## Na2PtI2Br4 [P-1]
PET-MAD-S 1.6+D3(BJ) (machine-learned potential) results
V/N: 30 Å³/atom

## HfInSn [Cmcm]
HSE06 hybrid DFT results
V/N: 22 Å³/atom

## AlSbSiS [P3m1]
rev-vdW-DF2 results
V/N: 26 Å³/atom

## HfZrO4 [Pmn21], +3% uniaxial strain along [100]
PET-OMAD-S (machine-learned potential) results
V/N: 10 Å³/atom

## AsCu₃S₄ [P4̄3m], pressure: 0.5 GPa
HSE06 hybrid DFT results
V/N: 18 Å³/atom
measured: AsCu3S4 (Pmn21) at ambient pressure: volume 18.37 Å³/atom (diffraction)

## Sr2Ta2O7 [Cmcm], at 10 GPa
DFT (PBEsol) results
V/N: 13 Å³/atom
measured: Sr2Ta2O7 (Cmc21) at ambient pressure: volume 13.84 Å³/atom (diffraction)

## B₃N₆NaSr₄ [Im3̄m]
r2SCAN meta-GGA results
V/N: 15 Å³/atom
measured: volume 15.48 Å³/atom (diffraction)

## Mn₆Nb₂TaV₃ [Cmmm]
SG4 results
V/N: 13 Å³/atom

## AgAlSe₂ (silver aluminium diselenide) [P3m1], [11̄00] axis strained uniaxially by +0.75%
revTPSS results
V/N: 21 Å³/atom
measured: unstrained AgAlSe2 (I-42d): volume 23.83 Å³/atom (diffraction)

## PSbSnZn [Cc]
HSE06 hybrid DFT results
V/N: 27 Å³/atom

## Al₂As₂GaP [Imm2]
DFT (PBEsol) results
V/N: 22 Å³/atom

## brownmillerite barium indium oxide
DFT (PBEsol) results
V/N: 17 Å³/atom
measured: volume 16.97 Å³/atom (diffraction)